Calculated properties

## Zr₃PdAu₅Al₃ (space group Imm2)
DFT (LDA) results
volume per atom: 17.0 Å^3/atom

## BaSrFe₂C₆ (space group Fm3̄m), on the lattice of BaSrFe2O6
PBEsol+SOC results
density of states within about 0.2 eV of the Fermi energy: 0.896 states/eV per atom
largest atomic spin magnetic moment: 0.800 μ_B
maximum absolute site-resolved orbital moment m_orb: 0.003 μ_B

## LaZrCo₂Sn₂ (space group P3̄m1)
DFT (LDA) results
density of states within about 0.2 eV of the Fermi energy: 0.588 states/eV per atom

## NaH₃N₃C₃O₃Cl (space group R3m), -2.25% biaxial strain in the (0001) plane
DFT-PBEsol results
remark: without LO-TO splitting
highest Γ-point phonon frequency: 3090 cm-1

## CsCl-type CoGa, +4.5% shear strain between [001] and [110]
MS2 results
computed bandgap energy: 0.00 eV

## W₃MoS₇O (space group Pm)
r²SCAN+D3(BJ) results
hole effective mass (harmonic mean over directions): 0.713 mₑ
highest Γ-point phonon frequency of the simulation cell: 574.4 cm-1
ΔE_mix vs. Pmm2 W₃MoS₈ and Pmm2 W₃MoO₈: 43.90 meV per atom

## La4Ga2N (space group I4/mmm)
DFT-HSE06 results
remark: without LO-TO splitting
highest Γ-point phonon frequency: 320 cm-1

## Ba2ScSbO6 (space group Fm-3m), +0.75% biaxial strain in the (001) plane
DFT-PBEsol results
E(ε) − E(0): 1.467 meV per atom
mean in-plane stress (negative in compression): 2.249 GPa

## infinite-layer CaCuO₂
BLYP results
volume per atom: 12.6 Å^3/atom

## InAl₃P₂Sb₂ (space group R3m)
optB88-vdW results
hole effective mass (harmonic mean over directions): 0.203 mₑ
G_VRH: 31.89 GPa
E_Hill: 80.70 GPa
single-crystal elastic constant C11: 105.0 GPa
single-crystal elastic constant C12: 35.32 GPa

## AcRhH6 (space group R-3m), -2% biaxial strain in the (0001) plane
r²SCAN+D3(BJ)-ATM+SOC results
volume per atom: 9.7 Å^3/atom

## Zn2STe (space group R3m)
DFT-HSE06 results
computed lowest direct band-gap energy E_dir: 1.290 eV

## MgHgZnTe3 (space group Pmm2)
PET-OMat-S (machine-learned potential) results
volume per atom: 33.5 Å^3/atom

## CaH₄Se₂Br₂ (space group C2/m)
vdW-DF-cx results
hole effective mass (harmonic mean over directions): 0.957 mₑ

## Sc2ZnAl (space group P4/mmm), +1% biaxial strain in the (110) plane
DFT-HSE06 results
density of states within about 0.2 eV of the Fermi energy: 0.420 states/eV per atom
mean magnitude of the group velocity on the Fermi surface: 4.625 10⁵ m/s
E(ε) − E(0): 2.278 meV per atom
mean in-plane stress (negative in compression): 1.846 GPa

## MgYScNi2 (space group I-4m2)
SevenNet-0 (machine-learned potential) results
G_VRH: 15.89 GPa
E_Hill: 44.80 GPa
single-crystal elastic constant C11: 88.83 GPa
single-crystal elastic constant C12: 76.96 GPa
single-crystal elastic constant C13: 71.49 GPa
single-crystal elastic constant C33: 136.2 GPa

## Ca₂MgSe₃ (space group P3̄m1)
SevenNet-0 (machine-learned potential) results
bulk modulus B: 53 GPa

## Hf3ZrC4 (space group Pm-3m)
PET-OMAD-S (machine-learned potential) results
bulk modulus B: 223 GPa

## TiFe (space group Cmmm)
DFT-r2SCAN results
remark: doubtful
lowest zone-centre optic mode frequency (negative when imaginary): 149.9 cm-1

## CdO (space group Fm3̄m)
DFT (LDA) results
remark: doubtful: it includes the strain energy of another functional's geometry
E_f: -1.23 eV/atom
experiment: formation enthalpy = -258.4 kJ/mol (298 K, Kubaschewski thermochemical tables)

## ScInF₆ (space group Fm3̄m)
DFT-PBEsol results
remark: without LO-TO splitting
highest Γ-point phonon frequency: 632 cm-1

## zinc-blende CdS
DFT-HSE06 results
computed lowest direct band-gap energy E_dir: 2.061 eV
experiment: band gap = 2.4 eV (sphalerite)

## GeSi₉ (space group I4̄)
DFT-PBEsol results
volume per atom: 20.3 Å^3/atom

## CdCo₂O₃ (space group P3m1)
DFT-r2SCAN results
remark: not the ground state; without LO-TO splitting
highest Γ-point phonon frequency: 543 cm-1